First-principles data

Formula; Space group; Case; Method; Volume [Å³/atom]; experiment
tetragonal silver tetraiodocadmate; I4̄2m, no. 121; -; GFN1-xTB (tight binding); 38; -
Cd1 Cu2 Sn1 Te4; I4̄2m, no. 121; -; r2SCAN meta-GGA; 30; -
Au1 Cu1 Zn2; Pmmn, no. 59; -; r2SCAN+SOC; 14; Au1 Cu1 Zn2 (Fm-3m): volume = 14.26 Å³/atom (diffraction)
H3 Li1 Zn1; R3̄c, no. 167; -; HSE06 hybrid DFT; 10; -
Al1 Pt1 Sr2; Amm2, no. 38; -; r2SCAN meta-GGA; 30; -
Ge9C; R3m; -1.6% uniaxial strain along [0001]; r2SCAN+rVV10; 20; -
C6 Ge1 Si3; Cm, no. 8; at p = 10 GPa; r2SCAN meta-GGA; 9; -
C2 Nb2 Ti1; Immm, no. 71; -; DFT (PBEsol); 13; -
Au3TaTe4; P-43m; -; DFT (PBEsol); 30; -
Pt1 V4 Zn1; P4/mmm, no. 123; -; DFT (PBEsol); 14; -
CsCl-type RhIn; Pm3̄m, no. 221; biaxially strained by -1% in the (001) plane; DFT (PBEsol); 16; unstrained RhIn (Pm-3m): volume = 16.32 Å³/atom (diffraction)
Pt1 Ru1 Zn1 Zr1; Pmmm, no. 47; -; SevenNet-l3i5 (machine-learned potential); 16; -
B1 gallium monophosphide; -; -; r2SCAN meta-GGA; 17; GaP (F-43m): volume = 20.24 Å³/atom (diffraction)
Br1 Cl2 H1 Rb4; P2/m, no. 10; -; r2SCAN meta-GGA; 36; -
chalcostibite copper antimony disulphide; -; +2.4% axial strain in the [100] direction; HSE06 hybrid DFT; 21; unstrained CuSbS2 (Pnma): volume = 20.69 Å³/atom (diffraction)
Zn2Ge; Fm-3m; -; PET-MAD-S 1.6 (machine-learned potential); 18; -
InGa4As2Sb3; R3m; +1.5% uniaxial strain along [0001]; PET-OMat-S (machine-learned potential); 29; -
Al2 In1 P3; Immm, no. 71; -; rev-vdW-DF2; 18; -
Ge1 Mo2 Si1 Ta2; P4mm, no. 99; -; AM05; 16; -
Hf1 Mg2 O4; Fd3̄m, no. 227; at p = 12 GPa; r2SCAN meta-GGA; 11; -
sodium indate (NaInO₂); R3m, no. 160; -; r2SCAN meta-GGA; 13; -
B3 beryllium selenide; -; biaxially strained by -1.5% in the (001) plane; r2SCAN-L; 17; -
Hg3 S2 Se1; Pmn2₁, no. 31; -; PET-OMAD-S (machine-learned potential); 26; -
TiAl3-type Pd3In; I4/mmm; at 2.5 GPa; AM05; 15; -